PBE predicts that Zr2TiZn (Fm-3m) has a density of 6.30 g/cm³, an energy above competing phases of 113 meV/atom, a cohesive energy of 4.73 eV/atom and a states at Fermi level of 1.00 per eV per atom.
r²SCAN predicts that tetragonal NbGeSb (P4/nmm) has a volume of 19 Å³ per atom.
PBE gives ilmenite nickel(II) titanate (R-3) a largest atomic moment of 1.50 μB, a magnetisation of 0.00 T and a lead of parallel spins over the best other order of -12 meV per magnetic atom. Experiment gives it an ordered moment of 2.2 μB (trigonal, for Ni, 4.2 K) and a saturation moment per atom of 0.446 μB (in a saturating field, 1.5 K, pulsed-field magnetisation).
r²SCAN predicts that hexagonal Mn2SiB2 (P63/mmc) has a formation energy of -0.2 eV per atom.
r2SCAN+rVV10 gives CrZr3O9 (P-3) a volume of 14 Å³ per atom.
PBE predicts that cubic V2NdBaO6 (Fm-3m) (NM calculation) has a formation energy of -2.7 eV per atom.
AFQMC on cohesion (with the RPA's size correction) predicts that tetragonal aluminum arsenate (AlAsO4) (I41md) has a cohesive energy by AFQMC of 5.17 eV per atom and a share of the cohesive energy that comes from correlation of 44 %.
r²SCAN gives trigonal TlNaO (P3m1) a formation energy of -1.1 eV per atom.